Calculated properties

trigonal Ga6TeSe2S3 (P3m1, #156) by HSE06+D3 => calculated smallest direct gap 0.931 eV, median energy of the optical transitions 6.053 eV
tetragonal ordered Ba2.5Sr0.5LaZn4 (I4/mmm, #139) by PBEsol (remark: without LO-TO splitting) => top optical phonon 124 cm⁻¹
Co3Ni2Cu (P4mm) by BEEF-vdW => volume 11 Å³ per atom
monoclinic ordered Cd0.8Zn0.2S0.2Te0.2Se0.6 (C2, #5), uniaxial strain ε = +0.8% along [010] by HSE06 => calculated smallest direct gap 1.492 eV
trigonal MgGeIn2O5 (P3m1, #156) by r2SCAN+rVV10 => lattice constant a 3.266 Å, lattice constant c 12.19 Å, density 5.997 g/cm³, mean distance to the nearest neighbour 2.167 Å
Ce2Ir3PdSi4 (P-4m2) by HSE06 => density of states within about 0.2 eV of the Fermi level 0.441 states/eV per atom, spin polarisation near the Fermi level 0.46 %, largest spin moment on one atom 0.942 μB
tetragonal ordered CaPd2As1.5Sb0.5 (P-4m2, #115) by PET-OMat-S (machine-learned potential) => energy of formation -0.7 eV per atom
rhombohedral Ir2Co5 (R-3m, #166) by PET-OMat-S (machine-learned potential) => energy of formation 0.1 eV per atom
Y3Au2Mg3 (P-62m), on the lattice of Y3Au2Ag3 by PBEsol => density of states within about 0.2 eV of the Fermi level 0.928 states/eV per atom
PbBeZnSe3 (P3m1) by PBEsol => volume 24 Å³ per atom
ε-molybdic oxide, shear strain of +1.5% between the [100] and [010] directions by HSE06 => calculated smallest direct gap 4.134 eV, median energy of the optical transitions 7.121 eV [expt.: MoO3 (orthorhombic alpha-MoO3, Pnma): smallest direct gap 3.2 eV (nanostructure, diffuse reflectance spectroscopy)]
orthorhombic FeNi5 (Cmmm, #65) by r2SCAN => density of states within about 0.2 eV of the Fermi level 0.700 states/eV per atom, spin polarisation near the Fermi level -58.20 %, largest spin moment on one atom 3.090 μB
monoclinic Fe6PtPd (Cm, #8) by EAM (force field) => bulk modulus 148 GPa
tetragonal La2ScInN (P4/mmm, #123) by BEEF-vdW => volume 25 Å³ per atom
monoclinic ordered Zr0.25Ti0.75O2 (Pm, #6) by r2SCAN => mean electron mass 4.50 electron masses
tetragonal SrCu2SiS4 (P-42_1m, #113) by PET-OMat-S (machine-learned potential) => volume 21 Å³ per atom
monoclinic Ge3S4Te2 (C2/m, #12) by SevenNet-l3i5 (machine-learned potential) (remark: doubtful: it includes the strain energy of another functional's geometry) => energy of formation -0.1 eV per atom
orthorhombic VNiAs (Pnma, #62), uniaxial strain ε = +3% along [100] by r2SCAN+SOC => density of states within about 0.4 eV of the Fermi level 0.599 states/eV per atom
monoclinic ordered In0.8Al0.2N (Cm, #8), -1% isotropic strain within the (001) plane by PET-OMat-S+D3(BJ) (machine-learned potential) => energy relative to the unstrained cell 1.860 meV/atom, mean in-plane stress, positive in tension -2.062 GPa
monoclinic FePd4Mn4 (C2/m, #12) by PBEsol (remark: not the ground state) => density 9.243 g/cm³, mean distance to the nearest neighbour 2.636 Å, lattice constant a 8.286 Å, lattice constant b 3.882 Å, lattice constant c 8.118 Å, β of the conventional cell 105.2 °
triclinic Ag4TeSe2 (P1, #1) by PBEsol => volume 22 Å³ per atom
orthorhombic silicon(IV) sulfide, -3% isotropic strain within the (010) plane by rev-vdW-DF2 => volume 23 Å³ per atom [expt.: unstrained SiS2 (Ibam): volume 24.96 Å³/atom (diffraction)]
monoclinic Pb3Hg3SeTe5 (Cm, #8) by PBEsol => mean distance from the Hg site to its first shell of neighbours 3.010 Å
Pb3LaSe4 (Cmmm) by MS-B86bl => density of states within about 0.2 eV of the Fermi level 0.368 states/eV per atom
NbS (P-6m2), -1% biaxial strain in the (10-10) plane by LDA => density of states within about 0.2 eV of the Fermi level 0.612 states/eV per atom, mean Fermi velocity 5.681 10⁵ m/s
monoclinic NbAu6Ag (C2/m, #12) by PBEsol => density of states within about 0.2 eV of the Fermi level 0.444 states/eV per atom
monoclinic Sc6SnTe4S (C2/m, #12), with the lattice vectors of Sc6GeTe4S by r2SCAN => density of states within about 0.4 eV of the Fermi level 0.523 states/eV per atom
triclinic C16H10ZnN4O2 (P-1, #2) by LDA (remark: doubtful) => mean electron mass 4.50 electron masses
tetragonal NbMoGa6 (P4/mmm, #123), with the lattice vectors of NbMoAl6 by r2SCAN+rVV10 => net moment 0.1 μB per atom
cubic La3FeIn (Pm-3m, #221) by r2SCAN => volume 29 Å³ per atom
monoclinic PbCdSn2TeSe3 (C2, #5) by r2SCAN => energy relative to the Pmmm order -1.021 meV/atom
tetragonal CuZnHgBSe4 (I-4, #82), uniaxial strain ε = -1% along [100] by PBEsol => hole mass (harmonic mean over directions) 0.157 m_e, energy relative to the unstrained cell 0.377 meV/atom, uniaxial stress, positive in tension -0.566 GPa